1. zirconium disilicide (ZrSi2) (space group Cmcm): OFR2 volume 16.6 Å³/atom; vs experiment: volume 16.79 Å³/atom (diffraction)
2. HfTiAu2 (space group P4mm): optB88-vdW volume 18.3 Å³/atom
3. PbSnSe2 (space group P4/mmm): SCAN0 volume 27.9 Å³/atom
4. CdWN2 (space group P63/mmc): DFT-PBEsol volume 11.3 Å³/atom
5. FrYO2 (space group P63/mmc): r2SCAN+D3(BJ)-ATM volume 19.1 Å³/atom
6. LiYTe2 (space group R3m): r2SCAN+D3(BJ) volume 36.3 Å³/atom
7. V5RuGa2 (space group P-4m2): PET-OMAD-S (machine-learned potential) volume 13.1 Å³/atom
8. Li2AuGa (space group F-43m): CHGNet 0.3.0 (machine-learned potential) volume 15.2 Å³/atom; vs experiment: volume 14.81 Å³/atom (diffraction)
9. In3Al2P2Bi3 (space group R3m): optB88-vdW volume 32.0 Å³/atom
10. Ca4Cu4SbAs3 (space group I4mm): r2SCAN+SOC volume 20.3 Å³/atom
11. CaNbNO2 (space group P4mm): hybrid DFT (HSE06) volume 13.7 Å³/atom
12. Cd2Zn3S3Se2 (space group R3m): DFT (r2SCAN) volume 23.1 Å³/atom
13. Ta2NiAl3 (space group R-3m): PET-OMat-S (machine-learned potential) volume 14.8 Å³/atom
14. Cu2CdSnTe4 (space group I-42m), -1.6% uniaxial strain along [001]: hybrid DFT (HSE06) volume 30.4 Å³/atom
15. RbAlTe2 (space group C2/c): DFT-PBEsol volume 37.3 Å³/atom
16. Mg2ZnTe3 (space group P-3m1): DFT-PBEsol volume 24.8 Å³/atom
17. molybdenum diphosphide (MoP2) (space group C2/m), +1.5% equibiaxial strain in (001): DFT (r2SCAN) volume 14.9 Å³/atom
18. In7N3As3Sb (space group Imm2), -0.8% uniaxial strain along [001]: DFT-PBEsol volume 22.6 Å³/atom
19. MnAs2 (space group Pnnm): PET-OMat-S (machine-learned potential) volume 15.8 Å³/atom
20. RbLi2SbBr6 (space group R-3), -1.6% biaxial strain in the (0001) plane: vdW-DF-cx volume 31.7 Å³/atom
21. BaSrCrTaO6 (space group F-43m), at 4 GPa: hybrid DFT (HSE06) (remark: not the ground state) volume 12.4 Å³/atom
22. Y4FeRuNi2 (space group I4/mmm), -1.5% equibiaxial strain in (110): r2SCAN+rVV10 volume 18.5 Å³/atom
23. Au5Ag (space group Cmmm), uniaxial strain ∥ [010]: +0.5%: PET-OMAD-S (machine-learned potential) volume 16.9 Å³/atom
24. Nb2Pd3 (space group Immm), uniaxial strain ∥ [010]: +1.5%: DFT-PBEsol volume 15.6 Å³/atom